Calculated properties

## Ge (No. 96), +2.4% uniaxial strain along [110]
CHGNet 0.3.0 (machine-learned potential) results
remark: doubtful: it relaxed to a cell whose proportions differ from the given one's by over 8%
E$_{strain}$: 0.511 meV per atom
longitudinal stress in uniaxial tension (+) or compression (−): 0.371 GPa

## PbSi4C4Sn (P3m1)
DFT-LDA results
calculated E$_{gap}$: 0.00 eV

## GeMn$_{3}$ (No. 221)
RPBE results
magnetization M: 1.56 μB/atom
expt.: GeMn3 (D0_22, I4/mmm): saturation moment per atom = 0.23 μB (298 K, composition Mn3.4Ge)

## ordered W$_{0.25}$Mo$_{0.75}$Te$_{2}$ (No. 187)
rev-vdW-DF2 results
CBM effective mass: 0.49 mₑ

## HfO$_{8}$TiV$_{2}$ (No. 3)
PET-OMat-S (machine-learned potential) results
remark: without LO-TO splitting
highest-frequency Γ mode without LO–TO splitting: 758 1/cm

## Cu (No. 225)
WC results
density of electronic states g(E) within roughly 0.2 eV on either side of the Fermi level: 0.298 states/eV per atom
⟨v$_{F}$⟩: 10.90 10⁵ m/s
elastic stiffness c11: 205.8 GPa
elastic stiffness c12: 163.1 GPa
elastic stiffness c44: 105.0 GPa
expt.: C11 = 168.4 GPa (single crystal, 300 K, adiabatic), C12 = 121.4 GPa (cubic, single crystal, 298 K), C44 = 75.3 GPa (cubic, single crystal, 298 K, adiabatic)

## delafossite LaCuO2 (R-3m), -0.75% biaxial strain in the (0001) plane
MACE-MPA-0 (machine-learned potential) results
cell volume per atom: 18.3 A^3/atom
expt.: unstrained LaCuO2 (R-3m): volume = 18.10 Å³/atom (diffraction)

## Zr3TiO8 (I-42m), +1.5% biaxial strain in the (001) plane
rigid-ion Morse (force field) results
E$_{strain}$: 9.435 meV per atom
average in-plane stress (σ$_{xx}$ + σ$_{yy}$)/2 (tensile > 0): 8.749 GPa

## orthorhombic tridymite (O$_{2}$Si) (No. 20), +2% uniaxial strain along [010]
HSE06@PBE results
calculated E$_{gap}$: 7.32 eV
expt.: unstrained O2Si (quartz, P3121): band gap = 9.0 eV (approximate)

## Ge$_{4}$PbSi$_{2}$Sn (No. 42)
DFT (PBEsol) results
density of electronic states g(E) within roughly 0.2 eV on either side of the Fermi level: 0.041 states/eV per atom

## NiPt (No. 187), +1.2% uniaxial strain along [0001]
r2SCAN meta-GGA results
remark: doubtful
E$_{strain}$: 1.774 meV per atom

## LiPdGa2 (Fm-3m)
DFT (PBEsol) results
remark: without LO-TO splitting
highest-frequency Γ mode without LO–TO splitting: 366 1/cm

## IrO$_{4}$Rh (No. 65), at 12 GPa
PET-OMAD-S (machine-learned potential) results
minimum optical phonon frequency ω$_{min}$ at the Γ point (imaginary modes negative): 101.5 1/cm

## LiO4I (I41/a)
DFT (PBE) results
compression modulus: 14 GPa

## B3 AlP, -2% biaxial strain in the (001) plane
GFN1-xTB (tight binding) results
cell volume per atom: 21.1 A^3/atom

## InLiO (No. 12), at 8 GPa
rev-vdW-DF2 results
density of electronic states g(E) within roughly 0.4 eV on either side of the Fermi level: 0.143 states/eV per atom